| crystal | theory | volume [Å³ per atom] | measured |
|---|---|---|---|
| rutile titania | AM05 | 10.4 | volume 10.41 Å³/atom (diffraction) |